Calculated properties

compound & symmetry & lab value & functional & volume [Å³ per atom] \\
\hline
erbium cobaltite perovskite & - & volume = 10.20 Å³/atom (diffraction) & r2SCAN & 10.0 \\
Rb2AgTaS4 & Fddd & volume = 29.64 Å³/atom (diffraction) & PBE & 31.6 \\